First-principles data

r²SCAN run on hexagonal La2O3, biaxial ε_∥ = -2.4%, (0001) plane finished: computed band-gap energy = 4.25 eV [experimental value: unstrained La2O3 (P-3m1): band gap = 5.4 eV]
PW91 run on AuPd2In (space group P3m1) finished: computed band-gap energy = 0.00 eV
GGA-PBE run on zinc-blende CdTe (space group F-43m), biaxially strained by +1.5% in the (001) plane, cell otherwise fixed finished: computed band-gap energy = 0.47 eV [experimental value: unstrained CdTe (F-43m): band gap = 1.44 eV (298 K)]
HSE06@PBE run on zinc-blende GaP, fixed AlP cell finished: computed band-gap energy = 2.27 eV [experimental value: GaP (F-43m): band gap = 2.24 eV (p-type)]
GGA-PBEsol run on CsCl-type ZrRu, at a pressure of 2 GPa finished: computed band-gap energy = 0.00 eV
GGA-PBEsol run on Mg3Sb2 (space group P-3m1), -1.5% uniaxial strain along [11-20] (remark: doubtful: the gap is so narrow that the bands may be crossed or inverted) finished: computed band-gap energy = 0.08 eV [experimental value: unstrained Mg3Sb2 (α, P-3m1): band gap = 0.82 eV (298 K)]
HSE run on rock-salt AgBr (space group Fm-3m), at 2 GPa finished: computed band-gap energy = 1.85 eV [experimental value: AgBr (Fm-3m) at ambient pressure: band gap = 2.5 eV (powder, UV-vis diffuse reflectance)]
HSE06@PBE run on Cs2PdC2 (space group P-3m1) finished: computed band-gap energy = 2.64 eV
PBE0@PBE run on LaSF (space group P4/nmm), +3% biaxial strain in the (001) plane finished: computed band-gap energy = 3.45 eV [experimental value: unstrained LaSF (P4/nmm): band gap = 2.71 eV (powder, diffuse reflectance)]
GGA-PBEsol run on Hg2ZnTe3 (space group P3m1) finished: computed band-gap energy = 0.00 eV
LAK run on YScIn2N4 (space group I-4m2) finished: computed band-gap energy = 1.88 eV
GGA-PBEsol run on double perovskite Ba2MgWO6 (space group Fm-3m) finished: computed band-gap energy = 2.89 eV
GGA-PBE run on AuTa (space group P4/mmm), fixed AuCu cell finished: computed band-gap energy = 0.00 eV
r²SCAN run on ScInGaN3 (space group P3m1), +0.75% biaxial strain in the (0001) plane finished: computed band-gap energy = 2.11 eV
GGA-PBEsol run on hcp Mg (space group P63/mmc), at 4 GPa finished: computed band-gap energy = 0.00 eV [experimental value: Mg (hex, P63/mmc) at ambient pressure: band gap = 0 eV (a metal, no gap)]
HSE06@PBE run on zinc-blende ZnSe (space group F-43m) finished: computed band-gap energy = 2.36 eV [experimental value: band gap = 2.8 eV (bulk)]